According to r2SCAN, the scandium aluminum indium silicide Sc4AlInSi4 (P4/m) (+2.25% [110]/[001] shear strain) has an average nearest-neighbor distance of 2.570 Å, a minimum first-shell coordination distance d_min of Al of 2.578 Å and a first-shell Al bond distance (max.) of 2.578 Å.
At the PBEsol level, D023 InPd3 ((110)-plane biaxial strain: -0.5%) shows a D(E) averaged from about 0.2 eV below to about 0.2 eV above E_F of 0.506 states/eV per atom, an E(ε) − E(0) of 0.573 meV atom⁻¹ and an avg. in-plane stress (+ = tension) of -1.153 GPa.
At the LDA level, MgTe (F-43m) (-3% uniaxial strain along [111]) shows a volume of 32 Å³/atom. Measurements on unstrained MgTe (P63mc) find a volume of 33.00 Å³/atom (diffraction).
At the LDA level, the Rh-Pt-Al compound RhPtAl2 (P4/mmm) shows a wavenumber of the lowest-lying optical phonon at the Brillouin zone centre (negative if imaginary) of 85.99 cm-1, a R at 589 nm of 41.05 %, a refractive index at a wavelength of 589 nm of 2.418, a k (589 nm) of 2.174, a refractive index at a wavelength of 193 nm of 2.378 and a k (193 nm) of 1.837.
At the PBEsol level, CdCu2GeSe2Te2 (Fmm2) (-0.8% uniaxial strain parallel to [100]) shows a D(E) averaged from about 0.2 eV below to about 0.2 eV above E_F of 0.064 states/eV per atom, an E(ε) − E(0) of 0.318 meV atom⁻¹ and a uniaxial stress σ (positive in tension) of -0.487 GPa.
According to DD-RSH-CAM, C4H8N2O4 (C2/m) (+3.6% [100]/[010] shear strain) has a calculated bandgap energy of 7.1 eV.
According to PBEsol, Ge2TaTi6 (P-62m) has a wavenumber of the lowest-lying optical phonon at the Brillouin zone centre (negative if imaginary) of 75.42 cm-1.
According to AM05, YBO2Se (Cmc21) (-1.2% uniaxial strain along [010]) (remark: doubtful) has a reciprocal of the direction-averaged inverse hole effective mass of 0.706 m_e.
At the PBEsol level, H2KO6RbS2 (P1) (+1.5% uniaxial strain parallel to [001]) shows an E(ε) − E(0) of 0.124 meV atom⁻¹ and a uniaxial stress σ (positive in tension) of 0.361 GPa.
At the r2SCAN level, the Ba-Bi compound BaBi (P-6m2) shows a calculated bandgap energy of 0.0 eV.
According to r2SCAN+rVV10, the hafnium molybdenum tin selenide HfMoSn2Se8 (C2/m) has a magnetic moment per atom of 0.2 μB per atom.
According to HSE06, the Mo-Ni compound MoNi3 (Pmmn) ((010)-plane biaxial strain: -1.2%) has a D(E) averaged from about 0.2 eV below to about 0.2 eV above E_F of 0.473 states/eV per atom, an E(ε) − E(0) of 4.984 meV atom⁻¹ and an avg. in-plane stress (+ = tension) of -5.945 GPa.
At the PBEsol level, Hf2O8SiTi (P2/m) (pressure: 6 GPa) shows a calculated bandgap energy of 2.2 eV.
At the LDA level, 2H-SZn (initial structure: wurtzite) (remark: doubtful: it includes the strain energy of another functional's geometry) shows an E − E(P3m1) of 2.98 meV atom⁻¹.
At the PBEsol level, the hafnium molybdenum nitride HfMo3N2 (P4mm) shows a volume of 12 Å³/atom.
According to SCAN+rVV10, the hafnium sulfide Hf2S (P6_3/mmc) (uniaxially strained by -2.4% along [1-100], zero transverse strain) (remark: doubtful) has a D(E) averaged from about 0.2 eV below to about 0.2 eV above E_F of 0.450 states/eV per atom.
According to WC, the Ti-Cu compound Ti4Cu3 (I4/mmm) (remark: doubtful: it includes the strain energy of another functional's geometry) has an E_form of -0.1 eV atom⁻¹.
At the MACE-MPA-0 (machine-learned potential) level, the scandium phosphide ScP (Fm-3m) (at the lattice parameters of GaP) shows an isotropic shear modulus μ (Hill approximation) of 98.69 GPa, a Hill-averaged Young's modulus of 243.6 GPa, an elastic tensor component C11 of 419.1 GPa, an elastic tensor component C12 of 19.68 GPa, an elastic tensor component C44 of 58.97 GPa and a Poisson's ratio (Hill) of 0.234.
At the PBEsol level, the Mn-Ni-Ga compound MnNiGa4 (P4/mmm) shows a D(E) averaged from about 0.2 eV below to about 0.2 eV above E_F of 0.483 states/eV per atom, an electron spin polarization in an energy window around E_F of -14.90 % and a largest local magnetic moment (spin contribution) of 2.195 Bohr magnetons.
According to r2SCAN+rVV10, HfSeTe3W (Pm) has a D(E) averaged from about 0.2 eV below to about 0.2 eV above E_F of 0.538 states/eV per atom, an isotropic shear modulus μ (Hill approximation) of 23.64 GPa, a Hill-averaged Young's modulus of 57.39 GPa and a Poisson's ratio (Hill) of 0.214.
At the PBEsol level, B1 CCr ((001)-plane biaxial strain: -2%) shows a D(E) averaged from about 0.2 eV below to about 0.2 eV above E_F of 1.027 states/eV per atom, a Fermi velocity averaged over the Fermi surface of 3.033 10⁵ m/s, an E(ε) − E(0) of 15.78 meV atom⁻¹ and an avg. in-plane stress (+ = tension) of -16.09 GPa.
At the LDA level, a nanosheet of B3GaN2P2 (remark: doubtful) shows a valence band maximum below the vacuum level of 5.4 eV.
At the PBEsol level, ordered In0.5Ga0.5As (R-3m) (+1.5% biaxial strain parallel to (11-20), zero out-of-plane strain) shows a calculated bandgap energy of 0.0 eV. As measured, In0.5Ga0.5As (alloy) has a band gap of 0.8 eV (polycrystal, 100 K, direct, n = 5e16 to 2.5e18 cm-3, photoconductivity).
At the OFR2 level, the barium calcium nickel silicide BaCaNi2Si2 (P4mm) shows a D(E) averaged from about 0.2 eV below to about 0.2 eV above E_F of 0.656 states/eV per atom.
At the r2SCAN level, the cobalt nickel vanadium antimonide CoNiV2Sb4 (P-3m1) shows an a-axis length of 3.752 Å, a cell parameter along the c axis of 11.94 Å, a density of 8.061 g/cm3 and an average nearest-neighbor distance of 2.586 Å.
At the TM level, Mg2Pb3SnS6 (P3m1) (remark: doubtful: it includes the strain energy of another functional's geometry) shows an E_form of -0.8 eV atom⁻¹.
According to HSE06, the lithium barium chromium oxide Li2BaCrO4 (I-42m) has a density of 4.283 g/cm3, an average nearest-neighbor distance of 1.956 Å, an a-axis length of 5.386 Å, a cell parameter along the c axis of 7.142 Å and a mean bond length between the Ba site and its 8 nearest neighbours of 2.750 Å.
At the r2SCAN+D4 level, C2Cl4N3P (Cmcm) (at 1 GPa) shows a reciprocal of the direction-averaged inverse hole effective mass of 1.629 m_e.
According to r2SCAN, the barium titanium phosphide BaTiP2 (R-3m) (at the lattice parameters of BaHfP2) has an elastic tensor component C13 of 33.27 GPa, an elastic tensor component C33 of 120.9 GPa, an elastic tensor component C44 of 43.79 GPa, a Poisson's ratio (Hill) of 0.228, a longitudinal wave speed c_L in a polycrystal of 4.969 km s⁻¹ and a speed of sound (shear waves, polycrystal) of 2.950 km s⁻¹.
According to MACE-MPA-0 (machine-learned potential), the indium lead antimonide InPbSb (P6_3mc) has a wavenumber of the lowest-lying optical phonon at the Brillouin zone centre (negative if imaginary) of 28.34 cm-1.
According to HSEsol, ordered Cr3Sn0.5Si0.5 (P-3) has a D(E) averaged from about 0.4 eV below to about 0.4 eV above E_F of 0.550 states/eV per atom.
According to PBEsol, NbAu4 (I4/mmm) has a volume of 17 Å³/atom.